Calculated properties

Within r²SCAN+rVV10, Fe2SiO3Se [Pbcm] is found to have a calculated minimum direct energy gap of 0.83 eV. Within r²SCAN, cubic Y4Rh7Ge6 [Im-3m] is found to have a total magnetic moment per atom of 0.00 μ_B/atom. Within r²SCAN+rVV10, monoclinic SnGeSeS [P21/m] is found to have a volumetric mass density of 5.18 g/cc, an E_compound − E_competing phases of 26 meV per atom and an energy of cohesion of 3.69 eV/atom. Within r²SCAN, orthorhombic SrPt [Cmcm] is found to have a calculated electronic band gap of 0.00 eV. Within r²SCAN, SrV4N4 [I4/m] is found to have a volume of 11.1 A^3/atom. Experiment gives CoSe2 (Pa-3) a volume of 16.76 Å³/atom (diffraction). Within r²SCAN, orthorhombic CoSe2 [Pnma] (nonmagnetic calculation) is found to have a volume of 17.4 A^3/atom. Within GGA-PBEsol, hexagonal ThCoSn [P-62m] is found to have an ω_log of 11.0 meV and a twice the first moment of the Eliashberg function α²F(ω) of 27 meV². monoclinic NaCaY2Mn2Zr2O12 [Cc] was studied in a test of r²SCAN's magnetic order (no splitting calculated) (remark: not an altermagnet), where its HSE06 mean altermagnetic band splitting equals 0.000 eV.